{"compound": "SrZnH4", "space_group": "P4/mmm", "method": "MACE-MPA-0 (machine-learned potential)", "V/N [Å3/atom]": 11.6}
{"compound": "GeSb2Se4", "space_group": "I-4m2", "method": "vdW-DF-C09", "ΔE_f [eV/atom]": -0.18}
{"compound": "Sn2BiPCl2", "system": "2D form", "method": "PBEsol", "ΔE_f [eV/atom]": -0.29}
{"compound": "SrCaPb2O6", "space_group": "I-42m", "method": "mBJ", "average electron effective mass [m_e]": 0.25}
{"compound": "rhombohedral AgBiSe2", "space_group": "R-3m", "system": "+3% uniaxial strain along [0001], other dimensions held", "method": "PBE", "average nearest-neighbor distance ⟨d_NN⟩ [Å]": 2.946, "shortest Ag–neighbor distance in the first coordination shell [Å]": 2.927, "longest Ag–X distance (X = first-shell neighbor) [Å]": 2.927}
{"compound": "Mg2Cd2SSeTe2", "space_group": "Pmm2", "system": "biaxially strained by -1% in the (001) plane", "method": "PBEsol", "average electron effective mass [m_e]": 0.14}
{"compound": "Sm", "space_group": "P6_3/mmc", "measured": "volume 33.79 Å³/atom (diffraction)", "method": "PET-OMat-S (machine-learned potential)", "V/N [Å3/atom]": 34.3}
{"compound": "SrSc2HfO6", "space_group": "R32", "method": "LDA", "remark": "doubtful: it includes the strain energy of another functional's geometry", "ΔE_f [eV/atom]": -3.73}
{"compound": "LuMg2", "space_group": "Fd-3m", "method": "MACE-MPA-0 (machine-learned potential)", "min. optical phonon freq. at Γ (imag. as negative) [cm⁻¹]": 49.21}
{"compound": "GePbCSn", "space_group": "P3m1", "system": "biaxially strained by +1.5% in the (0001) plane", "method": "RPBE", "remark": "doubtful", "N(E) within ~0.2 eV of E_F [states/eV per atom]": 0.267, "⟨v_F⟩ [10⁵ m/s]": 3.152}
{"compound": "Cd3In2GeO8", "space_group": "Cm", "method": "PBE", "remark": "doubtful", "directional harmonic mean hole mass ⟨1/m_h*⟩⁻¹ [m_e]": 5.327}
{"compound": "Sc3AlN4", "space_group": "P4/mmm", "method": "SevenNet-0 (machine-learned potential)", "C44 [GPa]": 124.6, "Poisson's ratio ν_H in the Hill approximation": 0.261, "v_L (polycrystal) [km/s]": 9.555, "transverse elastic wave velocity in the polycrystal [km/s]": 5.431, "Debye temperature from elastic wave velocities [K]": 813.0}